DFT results

r²SCAN predicts that TiNbAlC(11-20) in P-6m2 (7.6 Å thick) has a surface energy of 2.68 J/m².
LDA predicts that In substituting for Fe in FeTe in Cmme (under -2.4% of biaxial strain in the (001) plane, 1 in 16) has a density of electronic states g(E) within roughly 0.4 eV on either side of the Fermi level of 0.913 states/eV per atom, a spin polarization near EF of -0.41 %, a M_tot per cell of 1.362 μB and a maximum atom-resolved spin moment of 1.867 μB.
LDA gives a 2D form of zirconium(IV) molybdate in P-3m1 (1 monolayer) an effective mass of electrons of 0.62 m_e.
r²SCAN gives α-elemental tantalum(001) (10.0 Å thick) a density of electronic states g(E) within roughly 0.2 eV on either side of the Fermi level of 0.821 states/eV per atom.
PBE+D3(BJ) predicts that a 2D form of BiSbSeTe2 in C2/m (1 monolayer) has a calculated E_gap of 0.79 eV.
LDA gives Ni2GeSi in P21 (remark: doubtful: it includes the strain energy of another functional's geometry) a formation enthalpy of -0.35 eV per atom.
GGA-PBE predicts that NaSb in P21/c (remark: doubtful: the k-points may have missed a band edge, or a crossing of bands) has a calculated maximum bandgap in the neighbourhood of the Fermi energy of 0.440 eV and a calculated occupied-unoccupied gap of 0.440 eV. Experiment gives NaSb (P21/c) a band gap of 0.8 eV (monoclinic, approximate).
LDA predicts that a sulfur atom occupying a phosphorus lattice site (SP) in InAlPSb in R3m (25% S substitution) has a calculated occupied-unoccupied gap of 0.000 eV.
r²SCAN predicts that Sn2PbO4 in P42/mbc has a cell volume per atom of 17.9 Å³ per atom.
LDA predicts that a gallium atom occupying a silicon lattice site (GaSi) in SiGe in R-3m (1/14 substitution) has an a-axis length of 3.897 Å, a c-axis length of 19.20 Å, an average distance from the impurity site to the 4 nearest atoms of 2.403 Å and a relative change in volume per atom of 0.516 %.
r²SCAN gives the (001) surface of rock-salt LiBr in Fm-3m (8.3 Å film) an EA of 1.22 eV.
GGA-PBE predicts that InGaSe3(11-20) in R3c (3.4 Å thick) has a calculated E_gap of 0.62 eV.
r²SCAN gives Ta3Ge5Si(001) in C2 (6.8 Å thick) a vacuum work function of 4.41 eV.
PBE+D3(BJ) gives Zn3CdCl6Br2 in P3m1 a cell volume per atom of 23.2 Å³ per atom.
PET-OMat-S (machine-learned potential) predicts that Cd3Hg2Se2Te3 in R3m has a stiffness matrix element C44 of 12.15 GPa and a Poisson's ratio from the Hill-averaged bulk and shear moduli of 0.333.
r²SCAN predicts that Zr2AsP3S12 in Pm has a calculated E_gap of 1.70 eV.
WC gives a 2D form of Bi2TaNbSe8 (remark: doubtful: the cell and its end members may not have kept one structure) a mixing energy relative to isostructural BiTaSe4 and BiNbSe4 sheets of -0.393 meV per atom.
GGA-PBEsol predicts that D022 CrNi3(100) (6.9 Å thick) (remark: not the ground state) has a density of electronic states g(E) within roughly 0.2 eV on either side of the Fermi level of 1.272 states/eV per atom, a spin polarization near EF of 21.66 % and a maximum atom-resolved spin moment of 2.649 μB.
LDA gives Hf6CN5(100) in C2/m (20.3 Å thick) a vacuum work function of 2.64 eV.
GGA-PBE gives Ti5CN4 in Immm a density of electronic states g(E) within roughly 0.2 eV on either side of the Fermi level of 0.385 states/eV per atom.
PET-OMAD-S (machine-learned potential) gives InAl2N3 in Cm a cell volume per atom of 12.0 Å³ per atom.
GGA-PBEsol predicts that the (11-20) surface of γ-MoC in P-6m2 (8.7 Å film) has a vacuum work function of 4.32 eV. When MoC (phase not stated) is measured, the work function is 3.8 eV.
HSE gives a 2D form of indium(II) telluride a calculated maximum bandgap in the neighbourhood of the Fermi energy of 2.322 eV and a calculated occupied-unoccupied gap of 2.322 eV.
LDA predicts that ZnCdGe2P4 in I-4 has a cell volume per atom of 20.4 Å³ per atom.
GGA-PBE gives orthorhombic BaI2 in Pnma an a-axis length of 8.969 Å, a lattice constant b of 5.427 Å and a c-axis length of 10.84 Å. In experiments on BaI2 (Pnma), a = 8.922, b = 5.304, c = 10.695 Å (quoted from Brackett et al., on the paper's own axes).
LDA gives Cd2SSe(11-20) in P3m1 (4.2 Å thick) an EA of 3.90 eV.
GGA-PBEsol predicts that neutral hydrogen in an interstitial position (H_i) in AlB2-type hafnium diboride in P6/mmm (periodic cell with 24 atoms) has a largest host-atom relaxation distance of 0.048 Å.
GGA-PBE predicts that a 2D form of Ge2CrMoTe6 has a calculated E_gap of 0.25 eV.
PBE+D3 predicts that BaSeS in Cc has a calculated minimum direct band gap of 1.073 eV.
vdW-DF predicts that the (110) surface of AlScGaN3 in I4mm (4.3 Å film) has an EA of 2.74 eV.
GGA-PBEsol gives RuCoNiGe6(110) in Imm2 (9.8 Å thick) an avg. NN distance rNN of 2.424 Å, a film thickness (nucleus to nucleus) of 8.062 Å and a minimum atomic pair distance r_min of 2.382 Å.
GGA-PBE predicts that GaAlSb2(11-20) in P3m1 (4.3 Å thick) has a VBM depth below vacuum of 5.21 eV.